cubic MgPd2Sn (space group Fm-3m, #225), pH: 7
functional: a Pourbaix diagram (r²SCAN, with tabulated energies of ions and oxides)
ΔG_pbx (pH 7, 1.23 V): 2.81 eV atom⁻¹
fraction of non-O, non-H atoms dissolved or released as gas at pH 7 and 1.23 V: 25 %
volume of oxygen-bearing solid decomposition products relative to the original volume at 1.23 V and pH 7: 1.3

cubic ZrNb3 (space group Fm-3m, #225)
functional: r²SCAN
remark: the magnetic order is undecided
net magnetization: 0.00 μB per atom

YAu2Cd (space group Fm-3m)
functional: r²SCAN
net magnetization: 0.00 μB per atom

monoclinic Zr2Se3S3 (space group Pm, #6)
functional: r²SCAN+rVV10
net magnetization: 0.00 μB per atom

cryolite-type Na3ScCl6
functional: r²SCAN+rVV10
ρ: 2.37 g/cm^3
energy relative to competing phases: -5 meV per atom
atomization energy per atom: 3.85 eV atom⁻¹

cubic MgPtTe (space group F-43m, #216)
functional: HSE
calculated bandgap: 0.00 eV

rhombohedral Ca2MgWO6 (space group R3, #146)
functional: r²SCAN
static dielectric constant κ: 32.8
lab value: Ca2MgWO6 (P21/c): static permittivity 18.37 (polycrystal, microwave dielectric measurement)

orthorhombic CaInI3 (space group Cmcm, #63)
functional: r²SCAN
r2SCAN electronic dielectric constant: 4.76

ilmenite-type TiSnO3 (space group R-3, #148)
functional: r²SCAN
net magnetization: 0.00 μB per atom

LaAuAl4Si2 (space group R-3m)
functional: GGA-PBEsol
ρph(300 K) along the most conductive axis: 13.02 μΩ·cm
ratio of the resistivity along the least conductive direction to that along the most conductive: 3.30
Ziman resistivity ρe-ph at T = 77 K: 2.00 μΩ·cm
phonon-limited temperature coefficient of resistivity α (300 K): 0.39 % per K
Drude relaxation time at 300 K: 19.3 fs
PBEsol plasma energy: 3.86 eV

cubic Li2ZnGa (space group F-43m, #216)
functional: GGA-PBEsol
logarithmic average phonon frequency ω_log: 18.8 meV
London penetration depth λL in the clean limit: 31 nm
ξ_clean: 11127 nm
product λ⟨ω²⟩ of EPC constant and mean square phonon frequency: 233 meV²
Bc(0 K): 1 mT

tetragonal Ni4BeB4 (space group P-4m2, #115)
functional: r²SCAN
modulus of rigidity (G): 110 GPa
Young modulus: 285 GPa

hexagonal BaHI (space group P-6m2, #187)
functional: r²SCAN+rVV10
net magnetization: 0.00 μB per atom

tetragonal BaZnSb8 (space group P4/nmm, #129)
functional: r²SCAN+rVV10
volume: 29.3 Å³ per atom

CuAu-ordered CuAlSe2 (space group P-4m2, #115)
functional: HSE
net magnetization: 0.00 μB per atom

Ca2AlVO6 (space group P21/c), temperature: 600, bands: hse06, doping: 21
functional: Boltzmann transport at a constant relaxation time (r²SCAN's bands fitted to HSE06's, with spin-orbit coupling)
n-type Seebeck coefficient S (CRTA, n = 10²¹ cm⁻³, T = 600 K): -203 μV K⁻¹
electron transport effective mass at 600 K and a carrier density of 10²¹ cm⁻³: 2.17 m₀
n-type Fermi surface complexity factor Nv*K* (10²¹ cm⁻³, 600 K): 3.4
power factor S²σ at optimal electron doping at 600 K for a relaxation time of 10 fs: 53.3 μW/(cm K²)
doping-optimised n-type power factor along the most favourable axis at 600 K for a 10 fs scattering time: 55.6 μW/(cm K²)
n-type power factor anisotropy at 600 K (best-axis peak over worst-axis value at the same doping): 1.1